{"compound": "Na3AsS4", "space_group": "I-43m", "method": "r2SCAN", "incompressibility [GPa]": 26}
{"compound": "Fe4Ni15Rh", "space_group": "P4/mmm", "method": "r2SCAN", "incompressibility [GPa]": 213}
{"compound": "fresnoite-type Cs2V3O8", "method": "r2SCAN", "incompressibility [GPa]": 43}
{"compound": "LaMn2P2", "space_group": "I4/mmm", "method": "r2SCAN", "incompressibility [GPa]": 79}
{"compound": "FeBe3", "space_group": "I4/mmm", "system": "no spin", "method": "r2SCAN", "incompressibility [GPa]": 175}
{"compound": "AlVO3", "space_group": "R-3", "method": "r2SCAN+U", "incompressibility [GPa]": 239}
{"compound": "BaAg2O2", "space_group": "I41/amd", "method": "r2SCAN", "incompressibility [GPa]": 67}
{"compound": "ThNi5P2", "space_group": "Immm", "method": "r2SCAN", "incompressibility [GPa]": 184}
{"compound": "Ba4AsS2", "space_group": "Cmcm", "system": "no spin", "method": "r2SCAN", "incompressibility [GPa]": 32}
{"compound": "Ba2CaO3", "space_group": "Fddd", "method": "r2SCAN", "incompressibility [GPa]": 81}
{"compound": "Na2CuAs", "space_group": "Cmcm", "method": "r2SCAN+rVV10", "incompressibility [GPa]": 36}
{"compound": "Ge2TeSe", "space_group": "Pm", "experiment": "Ge2TeSe (alloy, R3m): bulk modulus = 43 GPa (synchrotron powder XRD in a diamond anvil cell)", "method": "r2SCAN+rVV10", "incompressibility [GPa]": 38}
{"compound": "Ca3AuN", "space_group": "Pm-3m", "method": "r2SCAN", "incompressibility [GPa]": 60}
{"compound": "ZrTi2Ge", "space_group": "Cmcm", "method": "r2SCAN", "incompressibility [GPa]": 126}
{"compound": "SnGeO4", "space_group": "Cmmm", "method": "PBEsol", "incompressibility [GPa]": 210}
{"compound": "TlNi2S2", "space_group": "I4/mmm", "method": "PBEsol", "incompressibility [GPa]": 57}
{"compound": "Na2Mg(SO4)2·4H2O", "space_group": "P21/c", "experiment": "bulk modulus = 36 GPa (by x-ray diffraction under pressure, on a single crystal)", "method": "r2SCAN+rVV10", "incompressibility [GPa]": 42}
{"compound": "Zr5AgSn3", "space_group": "P63/mcm", "method": "r2SCAN", "incompressibility [GPa]": 115}
{"compound": "HgCdSeS", "space_group": "R3m", "method": "r2SCAN+rVV10", "incompressibility [GPa]": 57}
{"compound": "Cu2SiS3", "space_group": "Cmc21", "method": "r2SCAN+rVV10", "incompressibility [GPa]": 92}
{"compound": "LiIr2Si", "space_group": "Fm-3m", "method": "r2SCAN", "incompressibility [GPa]": 254}
{"compound": "LiBi4Nb3O14", "space_group": "C2/c", "method": "r2SCAN", "incompressibility [GPa]": 104}
{"compound": "Bi2Ga4O9", "space_group": "Pbam", "experiment": "bulk modulus = 102 GPa (synchrotron powder XRD in diamond anvil cell)", "method": "r2SCAN+rVV10", "incompressibility [GPa]": 108}
{"compound": "Ni21B6Sb2", "space_group": "Fm-3m", "method": "r2SCAN", "incompressibility [GPa]": 233}